Within DFT-r2SCAN, HfVO$_4$ [I4$_1$md, tetragonal] (uniaxial strain ε = +0.5% along [100]) is found to have a mean atomic volume of 11.2 Å³ per atom.

C$_{18}$H$_{10}$Cl$_2$O$_2$S$_2$ [P-1, triclinic] (external pressure of 2 GPa) was studied in r2SCAN+D4, where its mean atomic volume equals 9.9 Å³ per atom. Experimentally, C18H10Cl2O2S2 (P-1) at ambient pressure has a volume of 11.20 Å³/atom (130 K, diffraction).